* AsHTh [P6_3/mmc], temperature: 300: Boltzmann equation in r2SCAN orientationally averaged κ_lat at 300 K from r2SCAN 20.7 W/(m K), 300 K lattice thermal conductivity (LTC) in the lowest-κ direction from r2SCAN Boltzmann transport calculations 17.33 W/(m K), κL anisotropy (max/min) at 300 K from the r²SCAN phonon BTE 1.29, r2SCAN Boltzmann-equation mean phonon linewidth relative to frequency at 300 K 0.37 %, off-diagonal share of the lattice thermal conductivity at 300 K from r2SCAN Boltzmann transport 0.18 %
* Be2O3Zn [I-4m2], temperature: 300: Boltzmann equation in r2SCAN orientationally averaged κ_lat at 300 K from r2SCAN 46.6 W/(m K), 300 K lattice thermal conductivity (LTC) in the lowest-κ direction from r2SCAN Boltzmann transport calculations 27.12 W/(m K), κL anisotropy (max/min) at 300 K from the r²SCAN phonon BTE 2.08, r2SCAN Boltzmann-equation mean phonon linewidth relative to frequency at 300 K 0.62 %, off-diagonal share of the lattice thermal conductivity at 300 K from r2SCAN Boltzmann transport 0.41 %
* CsTlBa2V2O8 [P21], temperature: 300: Boltzmann equation in r2SCAN orientationally averaged κ_lat at 300 K from r2SCAN 0.53 W/(m K), 300 K lattice thermal conductivity (LTC) in the lowest-κ direction from r2SCAN Boltzmann transport calculations 0.51 W/(m K), κL anisotropy (max/min) at 300 K from the r²SCAN phonon BTE 1.13, r2SCAN Boltzmann-equation mean phonon linewidth relative to frequency at 300 K 6.92 %, off-diagonal share of the lattice thermal conductivity at 300 K from r2SCAN Boltzmann transport 51.27 %
* PdPt4S5 [P4_2/m], temperature: 300: Boltzmann equation in r2SCAN orientationally averaged κ_lat at 300 K from r2SCAN 42.7 W/(m K), 300 K lattice thermal conductivity (LTC) in the lowest-κ direction from r2SCAN Boltzmann transport calculations 42.37 W/(m K), κL anisotropy (max/min) at 300 K from the r²SCAN phonon BTE 1.01, r2SCAN Boltzmann-equation mean phonon linewidth relative to frequency at 300 K 0.30 %, off-diagonal share of the lattice thermal conductivity at 300 K from r2SCAN Boltzmann transport 1.00 %
* Cl4MgNaRb [Pnma], temperature: 300: Boltzmann equation in r2SCAN orientationally averaged κ_lat at 300 K from r2SCAN 0.57 W/(m K), 300 K lattice thermal conductivity (LTC) in the lowest-κ direction from r2SCAN Boltzmann transport calculations 0.49 W/(m K), κL anisotropy (max/min) at 300 K from the r²SCAN phonon BTE 1.45, r2SCAN Boltzmann-equation mean phonon linewidth relative to frequency at 300 K 7.85 %, off-diagonal share of the lattice thermal conductivity at 300 K from r2SCAN Boltzmann transport 34.04 %
* TmBO3 [C2/c], temperature: 300: Boltzmann equation in r2SCAN orientationally averaged κ_lat at 300 K from r2SCAN 5.25 W/(m K), 300 K lattice thermal conductivity (LTC) in the lowest-κ direction from r2SCAN Boltzmann transport calculations 4.63 W/(m K), κL anisotropy (max/min) at 300 K from the r²SCAN phonon BTE 1.37, average frequency-normalised phonon broadening at 300 K at the r2SCAN level 2.3 %, off-diagonal share of the lattice thermal conductivity at 300 K from r2SCAN Boltzmann transport 8.34 %
* BaHo2O5Pd [P4/mbm], temperature: 300: Boltzmann equation in r2SCAN orientationally averaged κ_lat at 300 K from r2SCAN 3.16 W/(m K), 300 K lattice thermal conductivity (LTC) in the lowest-κ direction from r2SCAN Boltzmann transport calculations 2.83 W/(m K), κL anisotropy (max/min) at 300 K from the r²SCAN phonon BTE 1.35, average frequency-normalised phonon broadening at 300 K at the r2SCAN level 3.2 %, off-diagonal share of the lattice thermal conductivity at 300 K from r2SCAN Boltzmann transport 15.00 %
* AsKLi2 [Pmmn], temperature: 300: Boltzmann equation in r2SCAN orientationally averaged κ_lat at 300 K from r2SCAN 2.58 W/(m K), 300 K lattice thermal conductivity (LTC) in the lowest-κ direction from r2SCAN Boltzmann transport calculations 1.44 W/(m K), κL anisotropy (max/min) at 300 K from the r²SCAN phonon BTE 2.84, r2SCAN Boltzmann-equation mean phonon linewidth relative to frequency at 300 K 2.80 %, off-diagonal share of the lattice thermal conductivity at 300 K from r2SCAN Boltzmann transport 4.00 %
* GaAlP2 [I-42d], temperature: 300: Boltzmann equation in r2SCAN orientationally averaged κ_lat at 300 K from r2SCAN 45.6 W/(m K), 300 K lattice thermal conductivity (LTC) in the lowest-κ direction from r2SCAN Boltzmann transport calculations 45.02 W/(m K), κL anisotropy (max/min) at 300 K from the r²SCAN phonon BTE 1.04, r2SCAN Boltzmann-equation mean phonon linewidth relative to frequency at 300 K 0.46 %, off-diagonal share of the lattice thermal conductivity at 300 K from r2SCAN Boltzmann transport 0.51 %
* Cs4NiP3PdSb [Amm2], temperature: 300: Boltzmann equation in r2SCAN orientationally averaged κ_lat at 300 K from r2SCAN 0.28 W/(m K), 300 K lattice thermal conductivity (LTC) in the lowest-κ direction from r2SCAN Boltzmann transport calculations 0.19 W/(m K), κL anisotropy (max/min) at 300 K from the r²SCAN phonon BTE 1.80, r2SCAN Boltzmann-equation mean phonon linewidth relative to frequency at 300 K 5.98 %, off-diagonal share of the lattice thermal conductivity at 300 K from r2SCAN Boltzmann transport 42.52 %
* YZrCoNiSb2 [R3m], temperature: 300: Boltzmann equation in r2SCAN orientationally averaged κ_lat at 300 K from r2SCAN 10.7 W/(m K), 300 K lattice thermal conductivity (LTC) in the lowest-κ direction from r2SCAN Boltzmann transport calculations 9.47 W/(m K), κL anisotropy (max/min) at 300 K from the r²SCAN phonon BTE 1.20, r2SCAN Boltzmann-equation mean phonon linewidth relative to frequency at 300 K 0.56 %, off-diagonal share of the lattice thermal conductivity at 300 K from r2SCAN Boltzmann transport 1.34 %
* AsBBe8S6Se2 [P3m1], temperature: 300: Boltzmann equation in r2SCAN orientationally averaged κ_lat at 300 K from r2SCAN 69.0 W/(m K), 300 K lattice thermal conductivity (LTC) in the lowest-κ direction from r2SCAN Boltzmann transport calculations 29.59 W/(m K), κL anisotropy (max/min) at 300 K from the r²SCAN phonon BTE 3.00, r2SCAN Boltzmann-equation mean phonon linewidth relative to frequency at 300 K 0.27 %
* SmTm9Bi2Pt2Sn7Ge2SiO42 [C2/m], temperature: 300: Boltzmann equation in r2SCAN orientationally averaged κ_lat at 300 K from r2SCAN 2.07 W/(m K), average frequency-normalised phonon broadening at 300 K at the r2SCAN level 4.7 %, off-diagonal share of the lattice thermal conductivity at 300 K from r2SCAN Boltzmann transport 34.97 %
* CsIO3 [I4cm], temperature: 300: Boltzmann equation in r2SCAN orientationally averaged κ_lat at 300 K from r2SCAN 0.82 W/(m K), 300 K lattice thermal conductivity (LTC) in the lowest-κ direction from r2SCAN Boltzmann transport calculations 0.81 W/(m K), κL anisotropy (max/min) at 300 K from the r²SCAN phonon BTE 1.03, r2SCAN Boltzmann-equation mean phonon linewidth relative to frequency at 300 K 6.47 %, off-diagonal share of the lattice thermal conductivity at 300 K from r2SCAN Boltzmann transport 26.29 %
* GeKNbO6Sr [F-43m], temperature: 300: Boltzmann equation in r2SCAN orientationally averaged κ_lat at 300 K from r2SCAN 8.9 W/(m K), 300 K lattice thermal conductivity (LTC) in the lowest-κ direction from r2SCAN Boltzmann transport calculations 8.94 W/(m K), κL anisotropy (max/min) at 300 K from the r²SCAN phonon BTE 1.00, r2SCAN Boltzmann-equation mean phonon linewidth relative to frequency at 300 K 1.90 %, off-diagonal share of the lattice thermal conductivity at 300 K from r2SCAN Boltzmann transport 7.00 %
* AlHf6N3O9 [R3], temperature: 300: Boltzmann equation in r2SCAN orientationally averaged κ_lat at 300 K from r2SCAN 3.7 W/(m K), 300 K lattice thermal conductivity (LTC) in the lowest-κ direction from r2SCAN Boltzmann transport calculations 2.99 W/(m K), κL anisotropy (max/min) at 300 K from the r²SCAN phonon BTE 1.72, average frequency-normalised phonon broadening at 300 K at the r2SCAN level 2.6 %, off-diagonal share of the lattice thermal conductivity at 300 K from r2SCAN Boltzmann transport 14.38 %
* K8Sb4Sn [Fd-3m], temperature: 300: Boltzmann equation in r2SCAN orientationally averaged κ_lat at 300 K from r2SCAN 0.78 W/(m K), 300 K lattice thermal conductivity (LTC) in the lowest-κ direction from r2SCAN Boltzmann transport calculations 0.78 W/(m K), κL anisotropy (max/min) at 300 K from the r²SCAN phonon BTE 1.00, r2SCAN Boltzmann-equation mean phonon linewidth relative to frequency at 300 K 2.30 %, off-diagonal share of the lattice thermal conductivity at 300 K from r2SCAN Boltzmann transport 19.00 %
* LaB3O6 [P21/c], temperature: 300: Boltzmann equation in r2SCAN orientationally averaged κ_lat at 300 K from r2SCAN 5.9 W/(m K), 300 K lattice thermal conductivity (LTC) in the lowest-κ direction from r2SCAN Boltzmann transport calculations 5.71 W/(m K), κL anisotropy (max/min) at 300 K from the r²SCAN phonon BTE 1.06, r2SCAN Boltzmann-equation mean phonon linewidth relative to frequency at 300 K 1.25 %, off-diagonal share of the lattice thermal conductivity at 300 K from r2SCAN Boltzmann transport 10.25 %
* BeZn2GeP2Se2 [P-4m2], temperature: 300: Boltzmann equation in r2SCAN orientationally averaged κ_lat at 300 K from r2SCAN 27.6 W/(m K), 300 K lattice thermal conductivity (LTC) in the lowest-κ direction from r2SCAN Boltzmann transport calculations 18.87 W/(m K), κL anisotropy (max/min) at 300 K from the r²SCAN phonon BTE 1.70, r2SCAN Boltzmann-equation mean phonon linewidth relative to frequency at 300 K 0.66 %, off-diagonal share of the lattice thermal conductivity at 300 K from r2SCAN Boltzmann transport 0.32 %
* O2W [P2_1], temperature: 300: Boltzmann equation in r2SCAN orientationally averaged κ_lat at 300 K from r2SCAN 28.9 W/(m K), 300 K lattice thermal conductivity (LTC) in the lowest-κ direction from r2SCAN Boltzmann transport calculations 24.26 W/(m K), κL anisotropy (max/min) at 300 K from the r²SCAN phonon BTE 1.40, r2SCAN Boltzmann-equation mean phonon linewidth relative to frequency at 300 K 0.53 %, off-diagonal share of the lattice thermal conductivity at 300 K from r2SCAN Boltzmann transport 0.50 %
* CuBe2GaTe4 [I-42m], temperature: 300: Boltzmann equation in r2SCAN orientationally averaged κ_lat at 300 K from r2SCAN 19.3 W/(m K), 300 K lattice thermal conductivity (LTC) in the lowest-κ direction from r2SCAN Boltzmann transport calculations 16.98 W/(m K), κL anisotropy (max/min) at 300 K from the r²SCAN phonon BTE 1.21, r2SCAN Boltzmann-equation mean phonon linewidth relative to frequency at 300 K 0.72 %, off-diagonal share of the lattice thermal conductivity at 300 K from r2SCAN Boltzmann transport 0.49 %
* BrCs3S4SiSr [P2_1/c], temperature: 300: Boltzmann equation in r2SCAN orientationally averaged κ_lat at 300 K from r2SCAN 0.22 W/(m K), 300 K lattice thermal conductivity (LTC) in the lowest-κ direction from r2SCAN Boltzmann transport calculations 0.17 W/(m K), κL anisotropy (max/min) at 300 K from the r²SCAN phonon BTE 1.56, r2SCAN Boltzmann-equation mean phonon linewidth relative to frequency at 300 K 7.71 %, off-diagonal share of the lattice thermal conductivity at 300 K from r2SCAN Boltzmann transport 63.95 %
* zincblende MgSe [F-43m], temperature: 300: Boltzmann equation in r2SCAN orientationally averaged κ_lat at 300 K from r2SCAN 26.8 W/(m K), 300 K lattice thermal conductivity (LTC) in the lowest-κ direction from r2SCAN Boltzmann transport calculations 26.85 W/(m K), κL anisotropy (max/min) at 300 K from the r²SCAN phonon BTE 1.00, r2SCAN Boltzmann-equation mean phonon linewidth relative to frequency at 300 K 0.75 %, off-diagonal share of the lattice thermal conductivity at 300 K from r2SCAN Boltzmann transport 0.65 %
* ILaMgO6 [P312], temperature: 300: Boltzmann equation in r2SCAN orientationally averaged κ_lat at 300 K from r2SCAN 6.3 W/(m K), 300 K lattice thermal conductivity (LTC) in the lowest-κ direction from r2SCAN Boltzmann transport calculations 6.22 W/(m K), κL anisotropy (max/min) at 300 K from the r²SCAN phonon BTE 1.03, r2SCAN Boltzmann-equation mean phonon linewidth relative to frequency at 300 K 1.42 %, off-diagonal share of the lattice thermal conductivity at 300 K from r2SCAN Boltzmann transport 3.00 %
* O5Sc2Ti [Cm], temperature: 300: Boltzmann equation in r2SCAN orientationally averaged κ_lat at 300 K from r2SCAN 8.1 W/(m K), 300 K lattice thermal conductivity (LTC) in the lowest-κ direction from r2SCAN Boltzmann transport calculations 5.86 W/(m K), κL anisotropy (max/min) at 300 K from the r²SCAN phonon BTE 1.71, r2SCAN Boltzmann-equation mean phonon linewidth relative to frequency at 300 K 2.36 %, off-diagonal share of the lattice thermal conductivity at 300 K from r2SCAN Boltzmann transport 5.18 %
* B2TcY [Pnma], temperature: 300: Boltzmann equation in r2SCAN (remark: without scattering by electrons; metallic, and in good metals electrons carry most of the heat; the lattice part leaves out scattering by electrons, so may be too high) orientationally averaged κ_lat at 300 K from r2SCAN 35.9 W/(m K), 300 K lattice thermal conductivity (LTC) in the lowest-κ direction from r2SCAN Boltzmann transport calculations 32.60 W/(m K), κL anisotropy (max/min) at 300 K from the r²SCAN phonon BTE 1.19
* IrReSi3 [Pbcn], temperature: 300: Boltzmann equation in r2SCAN orientationally averaged κ_lat at 300 K from r2SCAN 4.45 W/(m K), 300 K lattice thermal conductivity (LTC) in the lowest-κ direction from r2SCAN Boltzmann transport calculations 3.90 W/(m K), κL anisotropy (max/min) at 300 K from the r²SCAN phonon BTE 1.25, average frequency-normalised phonon broadening at 300 K at the r2SCAN level 1.7 %, off-diagonal share of the lattice thermal conductivity at 300 K from r2SCAN Boltzmann transport 10.00 %
* PtS2 [Fd-3m], temperature: 300: Boltzmann equation in r2SCAN orientationally averaged κ_lat at 300 K from r2SCAN 41.5 W/(m K), 300 K lattice thermal conductivity (LTC) in the lowest-κ direction from r2SCAN Boltzmann transport calculations 41.51 W/(m K), κL anisotropy (max/min) at 300 K from the r²SCAN phonon BTE 1.00, r2SCAN Boltzmann-equation mean phonon linewidth relative to frequency at 300 K 0.23 %, off-diagonal share of the lattice thermal conductivity at 300 K from r2SCAN Boltzmann transport 0.84 %; vs lab value: PtS2 (P-3m1): thermal conductivity 85.6 W/(m K) (film, 4 nm, in the basal plane, 295 K, optothermal Raman)
* NaCaI3 [R3c], temperature: 300: Boltzmann equation in r2SCAN orientationally averaged κ_lat at 300 K from r2SCAN 0.71 W/(m K), 300 K lattice thermal conductivity (LTC) in the lowest-κ direction from r2SCAN Boltzmann transport calculations 0.63 W/(m K), κL anisotropy (max/min) at 300 K from the r²SCAN phonon BTE 1.34, r2SCAN Boltzmann-equation mean phonon linewidth relative to frequency at 300 K 6.40 %, off-diagonal share of the lattice thermal conductivity at 300 K from r2SCAN Boltzmann transport 15.00 %
* Ga6Mg5O14 [Pmma], temperature: 300: Boltzmann equation in r2SCAN orientationally averaged κ_lat at 300 K from r2SCAN 14.0 W/(m K), r2SCAN Boltzmann-equation mean phonon linewidth relative to frequency at 300 K 1.14 %, off-diagonal share of the lattice thermal conductivity at 300 K from r2SCAN Boltzmann transport 5.39 %
* CoMgRhS4 [Imma], temperature: 300: Boltzmann equation in r2SCAN orientationally averaged κ_lat at 300 K from r2SCAN 21.8 W/(m K), 300 K lattice thermal conductivity (LTC) in the lowest-κ direction from r2SCAN Boltzmann transport calculations 20.04 W/(m K), κL anisotropy (max/min) at 300 K from the r²SCAN phonon BTE 1.16, r2SCAN Boltzmann-equation mean phonon linewidth relative to frequency at 300 K 0.40 %, off-diagonal share of the lattice thermal conductivity at 300 K from r2SCAN Boltzmann transport 0.89 %
* ZnGeN2 [I-42d], temperature: 300: Boltzmann equation in r2SCAN orientationally averaged κ_lat at 300 K from r2SCAN 64.1 W/(m K), 300 K lattice thermal conductivity (LTC) in the lowest-κ direction from r2SCAN Boltzmann transport calculations 61.54 W/(m K), κL anisotropy (max/min) at 300 K from the r²SCAN phonon BTE 1.13, r2SCAN Boltzmann-equation mean phonon linewidth relative to frequency at 300 K 0.65 %, off-diagonal share of the lattice thermal conductivity at 300 K from r2SCAN Boltzmann transport 0.51 %